Computed values

We ran r2SCAN meta-GGA on orthorhombic MgZrNb2N4 in Pmma, #51 and found that its theoretical density is 6.89 g/cm³, its E_coh per atom is 6.49 eV/atom and its DOS at the Fermi level is 0.01 per eV per atom.

We ran r2SCAN+rVV10 on rhombohedral K2Sc2GeSe5 in R3m, #160 and found that its net magnetic moment μ is 0.00 μB per atom.

We ran G0W0 with the Bethe-Salpeter equation (from r2SCAN) on tetragonal Cs2(N3)Br in P4/mmm, #123 and found that its computed optical bandgap at the G0W0/BSE level is 4.74 eV, its energy of the lowest-lying direct excitonic state at the G₀W₀+BSE level is 4.76 eV and its computed exciton binding energy included in the optical gap is 2.06 eV.

When YPtAs in P63mc is calculated with r2SCAN meta-GGA, the volume is 20.3 Å3/atom.

We ran r2SCAN+rVV10 on half-Heusler ScNiBi in F-43m, #216 and found that its rigidity modulus is 63 GPa and its elastic modulus (E) is 157 GPa.

We ran DFT (PBEsol) on Ba3In3Ge20 in Pm-3n and found that its volume is 25.0 Å3/atom.

We ran r2SCAN meta-GGA on cubic ordered RbMg0.5Zn0.5F3 in Fm-3m, #225 and found that its net magnetic moment μ is 0.00 μB per atom.

We ran r2SCAN meta-GGA on Co2BeB2 in P4/mbm and found that its theoretical density is 6.42 g/cm³, its E_coh per atom is 5.40 eV/atom and its DOS at the Fermi level is 0.30 per eV per atom.

We ran G₀W₀@HSE06 on trigonal Ag2PdBr6 in P-31m, #162 (start: HSE06) and found that its minimum direct G0W0 band gap (HSE06 starting point) is 1.11 eV and its smallest vertical gap relative to the band gap E_g, both from HSE06-based G₀W₀ is 0.37 eV.

We ran DFT (PBE) on tetragonal Lu2SiO4S in P4/nmm, #129 and found that its theoretical density is 6.61 g/cm³, its decomposition energy (negative if stable) is 118 meV atom⁻¹ and its E_coh per atom is 6.43 eV/atom.

When tetragonal TaP in I4_1md, #109 is calculated with r2SCAN meta-GGA, the net magnetic moment μ is 0.00 μB per atom.

When tetragonal K2PdBr5 in P4/mmm, #123 is calculated with r2SCAN+rVV10, the net magnetic moment μ is 0.00 μB per atom.

We ran HSE06 hybrid DFT on hexagonal BaIn2Cl6 in P-6c2, #188 and found that its computed band gap is 3.00 eV.

We ran DFT (PBE) on UIrS3 in Pnma and found that its volume is 18.3 Å3/atom.

When cubic Li2LuAg in Fm-3m, #225 is calculated with r2SCAN meta-GGA, the net magnetic moment μ is 0.21 μB per atom.

We ran DFT (PBE) on orthorhombic CoAsS in Pmn2_1, #31 and found that its ΔH_f is -0.46 eV/atom.

We ran r2SCAN meta-GGA on hexagonal Cs2SnGe3O9 in P6_3/m, #176 and found that its volume is 16.2 Å3/atom. When Cs2SnGe3O9 (P63/m) is measured, the volume is 16.06 Å³/atom (diffraction).

When monoclinic Rb5Sc3Mo2S10 in C2/m, #12 is calculated with r2SCAN+rVV10, the ΔH_f is -1.61 eV/atom.

We ran HSE06 hybrid DFT on monoclinic AlThNbO6 in Cm, #8 and found that its computed band gap is 4.71 eV.

When K2Se3 in Cmc21 is calculated with HSE06 hybrid DFT, the computed E_g^dir is 1.63 eV.

We ran r2SCAN meta-GGA on monoclinic Fe2V2O7 in C2/m, #12 and found that its largest local moment is 3.68 μ_B, its magnetisation μ_0M is 0.71 T, its abs((N_↑ − N_↓)/(N_↑ + N_↓)) at E_F is 100 % and its energy by which FM order is favored over the best competing order is 23 meV per magnetic atom.

We ran the learned potential PET-MAD, at its own relaxed structure and not DFT's on Ir4InS2 in R-3m and found that its volume of the structure optimised with an ML potential alone is 16.01 Å3/atom, its ΔE_f (MLIP-only relaxation) is -0.107 eV/atom and its energy above hull (E_hull) from relaxation with only a machine learning interatomic potential is 238 meV atom⁻¹.

When LiAlSi in F-43m is calculated with HSE06 hybrid DFT, the computed E_g^dir is 2.29 eV, the theoretical density is 2.00 g/cm³ and the decomposition energy (negative if stable) is -110 meV atom⁻¹.

We ran r2SCAN meta-GGA on tetragonal Rb2MoO4 in P-42_1c, #114 and found that its theoretical density is 2.98 g/cm³, its decomposition energy (negative if stable) is 64 meV atom⁻¹ and its E_coh per atom is 4.85 eV/atom. In the lab, Rb2MoO4 (I, monoclinic, C2/m) shows a density of 3.877 g/cm³ (X-ray powder diffraction).